Calculated properties

crystal	symmetry	lab value	method	result
rock-salt TiN	-	shear modulus 192 GPa (cubic), Young's modulus 450 GPa (298 K), Poisson's ratio 0.22 (ceramic), C11 625 GPa (cubic), C12 171 GPa (cubic)	OFR2	orientation-averaged shear modulus G 200 GPa; isotropic modulus of elasticity E 491 GPa; Poisson coefficient ν in the isotropic approximation 0.227; elastic tensor component C11 631 GPa; elastic tensor component C12 134 GPa; elastic tensor component C13 134 GPa
Ca1 N1 O2 Ta1	Pmc2_1, orthorhombic	-	HSE06 hybrid DFT	length of lattice vector a 7.783 Å; b-axis lattice constant 5.561 Å; c-axis lattice parameter 5.666 Å
cobalt sulfide Co3S4	Fd-3m, cubic	a = 9.401 Å (linnaeite, spinel type, 298 K, X-ray diffraction)	OFR2	length of lattice vector a 9.323 Å
1T-CrTe2	-	saturation moment per atom 0.5667 μB	r2SCAN+rVV10	net magnetization 0.85 μB per atom
CdIn2S4	Fd-3m	volume 22.48 Å³/atom (diffraction)	SCAN	V/N 23.1 Å^3/atom
Ti2GeC MAX phase	P63/mmc	-	r2SCAN0	elastic tensor component C33 334 GPa; elastic tensor component C44 141 GPa; elastic tensor component C66 117 GPa
potassium vanadium oxide KV4O10	Cmcm, orthorhombic	volume 13.26 Å³/atom (diffraction)	r2SCAN+U	V/N 13.3 Å^3/atom
orthorhombic ZnSb	-	longitudinal speed of sound 3.91 km/s (at room temperature, from ultrasonic elastic constants), transverse speed of sound 2.245 km/s (300 K, Hill average of the ultrasonic elastic constants of Balazyuk et al.), Debye temperature 248 K (orthorhombic ZnSb, single crystal, calorimetric, heat capacity)	optB88-vdW	P-wave velocity 3.73 km/s; speed of sound (shear) 2.14 km/s; θ_Debye 240 K
Br2 Cu1 O2 Sr2	I4/mmm, tetragonal	-	r2SCAN0	enthalpy of formation -2.28 eV per atom
wolframite-type MgWO4	P2/c, monoclinic	-	PBE+D3	high-frequency dielectric constant ε_∞ 4.37
BaCrO4	Pnma	formation enthalpy -1446 kJ/mol	PBE+D3	enthalpy of formation -2.48 eV per atom
dolomite CaMg(CO3)2	-	volume 10.69 Å³/atom (diffraction)	r2SCAN meta-GGA	V/N 10.6 Å^3/atom
rhenium boride Re3B	Cmcm, orthorhombic	a = 2.89, b = 9.313, c = 7.258 Å (diffraction, on the paper's own axes)	r2SCAN meta-GGA	length of lattice vector a 2.897 Å; b-axis lattice constant 9.341 Å; c-axis lattice parameter 7.279 Å
sylvanite AgAuTe4	-	b = 4.478 Å (X-ray structure refinement, on the paper's own axes)	revTPSS	length of lattice vector a 8.869 Å; b-axis lattice constant 4.455 Å; c-axis lattice parameter 10.149 Å; lattice parameter β 124.01 °
1T-TiTe2	P-3m1, trigonal	a = 3.76, c = 6.52 Å (CdI2 type)	BEEF-vdW	length of lattice vector a 3.801 Å; c-axis lattice parameter 6.835 Å
ZrS3	P21/m	formation enthalpy -619.8 kJ/mol (powder, assessed value from Chemical Thermodynamics of Zirconium)	HSE06 hybrid DFT	enthalpy of formation -1.38 eV per atom